CdORb₂Se₂Zn (Cm) was studied in DFT-PBEsol, where its mean atomic volume equals 25.0 Å³/atom.
Within DFT (r2SCAN), ordered Ba₀.₅Ca₀.₅Mg (C2/m) is found to have a mean atomic volume of 36.3 Å³/atom.
ordered Mg₀.₅Zn₀.₅Ti (P4mm) was studied in DFT (r2SCAN), where its mean atomic volume equals 17.3 Å³/atom.
PbS₂Se₂Sn₂Zn (P2/m) was studied in DFT-PBEsol, where its mean atomic volume equals 23.9 Å³/atom.
Within hybrid DFT (HSE06), C₂SbSnZr₄ (P-6m2) is found to have a mean atomic volume of 17.8 Å³/atom.
CoGaNi₂ (P4/mmm) was studied in mBEEF, where its mean atomic volume equals 11.3 Å³/atom.
Zn4S3Se (P-4m2) (at 16 GPa) was studied in CHGNet 0.3.0 (machine-learned potential), where its mean atomic volume equals 17.9 Å³/atom.
PtTa (Pmma) (uniaxial strain ∥ [001]: +2%) was studied in EAM (force field) (remark: doubtful: it relaxed to a cell whose proportions differ from the given one's by over 8%), where its mean atomic volume equals 16.8 Å³/atom.
Within DFT (r2SCAN), MgHg5Se4Te2 (P3m1) is found to have a mean atomic volume of 31.0 Å³/atom.
CoCs₂FS₂ (P-3m1) (uniaxial strain ∥ [0001]: +2.25%) was studied in ωB97X, where its mean atomic volume equals 22.6 Å³/atom.
Within PET-OMAD-S (machine-learned potential), Al₄Ge₃Li₄Si (P-43m) is found to have a mean atomic volume of 17.5 Å³/atom.
MgSSeZn (P-4m2) was studied in PET-OMAD-S (machine-learned potential), where its mean atomic volume equals 22.5 Å³/atom.
As measured, unstrained Pd (Fm-3m) has a volume of 14.75 Å³/atom (diffraction). fcc palladium (uniaxial strain ∥ [111]: -0.8%) was studied in DFT-PBEsol, where its mean atomic volume equals 14.5 Å³/atom.
Within DFT (r2SCAN), Nb₆TaZn (Pm-3) is found to have a mean atomic volume of 17.8 Å³/atom.
When Mg2GeO4 (Fd-3m) is measured, the volume is 10.01 Å³/atom (diffraction). magnesium orthogermanate (Mg₂GeO₄) (P-3m1) was studied in PET-OMat-S+D3(BJ) (machine-learned potential), where its mean atomic volume equals 11.1 Å³/atom.
Ga₄S₂SeTe (Cm) was studied in DFT (LDA), where its mean atomic volume equals 23.9 Å³/atom.
Ga₂InN₄Sc (P3m1) (at a pressure of 3 GPa) was studied in BEEF-vdW, where its mean atomic volume equals 13.4 Å³/atom.
In the lab, unstrained AgNCO (P21/m) shows a volume of 14.89 Å³/atom (diffraction). Within HSE06+D3, AgNCO (P21/m) (-1% biaxial strain in the (001) plane) is found to have a mean atomic volume of 15.8 Å³/atom.
Within BEEF-vdW, CuGaLa₄ (P4/mmm) is found to have a mean atomic volume of 30.0 Å³/atom.
Within MS1, Hf₂N₂O (I4/mmm) is found to have a mean atomic volume of 17.1 Å³/atom.
Within DFT (r2SCAN), BaCa₂OSb₂Sr (I4mm) (biaxial ε_∥ = -2.4%, (001) plane) is found to have a mean atomic volume of 28.4 Å³/atom.
Within DFT (r2SCAN), ZrNbSb (I4/mmm) (+2% biaxial strain in the (100) plane) is found to have a mean atomic volume of 21.4 Å³/atom.
Within r2SCAN-L, ordered Si₀.₅Ge₀.₅O₂ (Cc) (biaxial ε_∥ = +0.8%, (001) plane) is found to have a mean atomic volume of 15.6 Å³/atom.
Hf₃SSe₅ (P3m1) (at a pressure of 2 GPa) was studied in r2SCAN+D3(BJ), where its mean atomic volume equals 23.4 Å³/atom.
Within optB88-vdW, Sb₂Sc₃Se (Immm) is found to have a mean atomic volume of 23.9 Å³/atom.
ordered BaS₀.₂₅Se₀.₇₅ (R-3m) was studied in hybrid DFT (HSE06), where its mean atomic volume equals 35.6 Å³/atom.
Within DFT-PBEsol, CrNb₄ (I4/m) is found to have a mean atomic volume of 16.3 Å³/atom.
Ag₂AlBS₄ (I-4) (biaxial ε_∥ = -0.75%, (001) plane) was studied in MACE-MPA-0 (machine-learned potential), where its mean atomic volume equals 18.9 Å³/atom.
Within vdW-DF3-opt2, CaFHO (R3m) (biaxial ε_∥ = -0.8%, (0001) plane) is found to have a mean atomic volume of 13.4 Å³/atom.
CPV₂ MAX phase was studied in HISS+SOC, where its mean atomic volume equals 10.5 Å³/atom.
Within DFT (r2SCAN), LiOsSiV (F-43m) is found to have a mean atomic volume of 12.5 Å³/atom.
Within SCAN, ordered Sc₀.₅Al₀.₅N (P4/mmm) (at a pressure of 6 GPa) is found to have a mean atomic volume of 9.8 Å³/atom.